Computed values

r²SCANh predicts that Ca8Ti15SnO40 (Cm) has a net magnetic moment μ of 0.0 μB per atom.
r2SCAN meta-GGA predicts that Cu4Al3 (R-3) has a net magnetic moment μ of 0.0 μB per atom.
r2SCAN meta-GGA gives NdPd2Ge (Pnma) a mean atomic volume of 19 A^3/atom.
r2SCAN meta-GGA predicts that ilmenite-type ZnSnO3 (R-3) has an electron band mass of 0.22 m_e.
r2SCAN meta-GGA gives the (101) surface of Sr2CaAlO4F (Ima2) a specific surface energy of 1.0 J/m².
r2SCAN meta-GGA predicts that ScZr4N5 (C2/m) has a net magnetic moment μ of 0.0 μB per atom.
r²SCAN+rVV10 gives rock-salt LaS (Fm-3m) (no spin) a mean atomic volume of 25 A^3/atom. Experimentally, LaS (Fm-3m) has a volume of 24.24 Å³/atom (diffraction).
r2SCAN meta-GGA gives MgSb2Te4 (R-3m) a mean atomic volume of 32 A^3/atom.